At the HSE06+D3 level, chalcopyrite AgInS2 (I-42d) shows an energy of formation of -0.53 eV per atom.
At the PBEsol level, double perovskite Ca₃WO₆ shows a volume of 12.7 Å³ per atom. In the lab, it shows a volume of 12.91 Å³/atom (diffraction).
At the LDA level, CsCl-type ScAl shows a volume of 18.1 Å³ per atom.
According to HSE06, Yb₂CdS₄ (Fd3̄m, no. 227) (geometry optimized with r2SCAN) has a calculated band gap of 2.13 eV. In experiments on it, the band gap is 2.5 eV (spinel).
At the BLYP level, CsBa₂SnS₄Cl (P2₁/c, no. 14) shows a lattice constant a of 10.218 Å, a lattice constant b of 9.230 Å, a lattice constant c of 13.143 Å and a cell angle β of 91.43 degrees.
At the HSE06+D3 level, CaMgSi (Pnma, no. 62) shows an energy of formation of -0.54 eV per atom.
According to B3LYP, CsGeB₃O₇ (Pna2₁, no. 33) has a volume of 14.8 Å³ per atom. As measured, it has a volume of 13.69 Å³/atom (293 K, diffraction).
According to r2SCAN+D3, Heusler Ni₂MnSn (Fm3̄m, no. 225) has a volume of 13.4 Å³ per atom. Experiment gives it a volume of 13.85 Å³/atom (diffraction).